First-principles data

1. K2NiO2 (I4/mmm, #139): HSE06 enthalpy of formation -1.3 eV per atom
2. VNbO4 (I-4m2, #119), substitutional nitrogen on the oxygen site (next to 1 Nb and 2 V), 1/20 substitution: EV93 density of states N(E) averaged over approximately E_F ± 0.4 eV 0.347 states/eV per atom, spin polarization around the Fermi energy 74.20 %, net spin magnetisation per cell 6.375 Bohr magnetons, largest local magnetic moment (spin contribution) 1.768 Bohr magnetons
3. chalcopyrite ZnSnN2 (110) surface, 6.7 Å thin film: r²SCAN+SOC electron affinity (EA) 4.8 eV
4. H6AlO4I (C2/c): DD-r²SCANH computed largest energy gap near the Fermi level 7.213 eV, computed energy gap between occupied and unoccupied states 7.213 eV
5. HfCoGe (001) surface (Pnma, #62), 10.7 Å thin film: HSE06 computed E_gap 0.0 eV
6. NiSi (Pmmn, #59): r2SCAN density of states N(E) averaged over approximately E_F ± 0.2 eV 0.255 states/eV per atom, ⟨v_F⟩ 6.160 10⁵ m/s
7. zinc-blende InP (F-43m, #216), substitutional scandium on the indium site, 1/16 substitution: revTPSS computed largest energy gap near the Fermi level 0.980 eV, computed energy gap between occupied and unoccupied states 0.980 eV [measured: undoped InP (F-43m): band gap = 1.35 eV (300 K)]
8. YPtAl (Pnma, #62): PBEsol enthalpy of formation -1.2 eV per atom
9. BaMgBi2 (P4/nmm): MACE-MPA-0 (machine-learned potential) mean atomic volume 35 Å³ per atom
10. Mg5In2Ga (I4/mmm, #139): r²SCAN+SOC density of states N(E) averaged over approximately E_F ± 0.2 eV 0.376 states/eV per atom
11. Na5AuBr4 (C2/m, #12): r2SCAN harmonic average of the effective mass of holes over crystal directions 1.442 m_e
12. Ti5MoRu4 (101) surface (P4/mmm, #123), 12.0 Å thin film: PBEsol surface energy 3.1 J/m^2
13. BaTa2O6 (C2/m, #12), substitutional molybdenum on the tantalum site, 1/12 substitution: HSE06 computed largest energy gap near the Fermi level 2.304 eV, computed energy gap between occupied and unoccupied states 2.304 eV, net spin magnetisation per cell 1 Bohr magnetons [measured: undoped BaTa2O6 (orthorhombic): band gap = 4.1 eV]
14. beta-MoTe2, two-dimensional crystal, 2 ML: HSE06+D3(BJ) (remark: doubtful: the average over energy may be far from the value at the Fermi level itself, and can even change the other way) density of states N(E) averaged over approximately E_F ± 0.2 eV 0.102 states/eV per atom
15. La2AgCu3Al4 (P-4m2, #115), neutral aluminum vacancy (site 3 of 3), 30-atom cell, chemical potentials of the pure elements: r²SCAN+SOC (remark: doubtful: it includes the strain energy of another functional's geometry) defect formation energy 1.6 eV
16. HfZrVSe6 (R3): r²SCAN+rVV10 (remark: doubtful: it includes the strain energy of another functional's geometry) energy relative to the composition-weighted average of Zr2VSe6 and Hf2VSe6 in their R-3 forms -1.579 meV/atom
17. Sr2Au3Al6 (P-62m, #189): HSE06 density of states N(E) averaged over approximately E_F ± 0.4 eV 0.359 states/eV per atom
18. Ba2SrUO6 (R-3, #148), neutral barium vacancy, 30 atoms per supercell: PBEsol+U+D3(BJ)-ATM (remark: doubtful: the moment doesn't fit the electron count, so bands are partly filled on this k-mesh) net spin magnetisation per cell 1.885 Bohr magnetons, largest local magnetic moment (spin contribution) 0.171 Bohr magnetons
19. Ti3RhPt2 (P4/mmm): PBEsol (remark: without LO-TO splitting) highest-frequency Γ mode without LO–TO splitting 280 cm^-1
20. Ca2PdAu (P21/m): WC (remark: doubtful: it includes the strain energy of another functional's geometry) enthalpy of formation -0.7 eV per atom
21. RbAgH2Br4 (010) surface (I222, #23), 12.1 Å thin film: r2SCAN electron affinity (EA) 2.5 eV
22. KOsF6 (R-3m, #166): r2SCAN computed E_gap 2.0 eV
23. LaY5Sb6 (010) surface (C2/m, #12), 6.5 Å thin film: HSE06 (remark: doubtful: it includes the strain energy of another functional's geometry) surface energy 1.2 J/m^2
24. Mn3GeSn2 (P6/mmm, #191), substitutional magnesium on the tin site, 1/12 substitution: LDA density of states N(E) averaged over approximately E_F ± 0.4 eV 0.953 states/eV per atom, spin polarization around the Fermi energy 5.36 %, largest local magnetic moment (spin contribution) 2.294 Bohr magnetons
25. CrB4 (Immm, #71), substitutional phosphorus on the boron site, 1/24 substitution: optB88-vdW (remark: doubtful: it includes the strain energy of another functional's geometry) ΔE_sub 1.8 eV
26. Sc4HfAl2 (0001) surface (R-3m, #166), 21.8 Å thin film: HSE06 work function 3.0 eV
27. LuB2C (100) surface (Pbam, #55), 13.3 Å thin film: PBEsol work function 3.4 eV
28. LaFeAl11 (P-1): TASK density of states N(E) averaged over approximately E_F ± 0.4 eV 0.397 states/eV per atom
29. WO3 (P4/nmm, #129), substitutional lanthanum on the tungsten site, 1/8 substitution: r2SCAN avg. dopant–NN distance (5 neighbors) 2.330 Å, per-atom volume change ΔV/V_0 2.909 %
30. CuMoO4 (Cmcm, #63): PET-OMat-S (machine-learned potential) mean atomic volume 14 Å³ per atom [measured: CuMoO4 (P-1): volume = 12.68 Å³/atom (diffraction)]
31. PtCoMn4 (P21/m, #11): PET-OMat-S (machine-learned potential) Debye temperature (elastic) 371.2 K
32. Pd8SnAs2 (100) surface (P-1, #2), 13.4 Å thin film: PBEsol surface energy 1.3 J/m^2